In the lab, bulk BiSb3Te6 (alloy, R-3m) shows a band gap of 0.17 eV (FTIR absorption edge). Within PBE0@PBE, a sheet of BiSb3Te6 (space group Pm) (2 layers) is found to have a calculated VBM–CBM gap of 1.30 eV.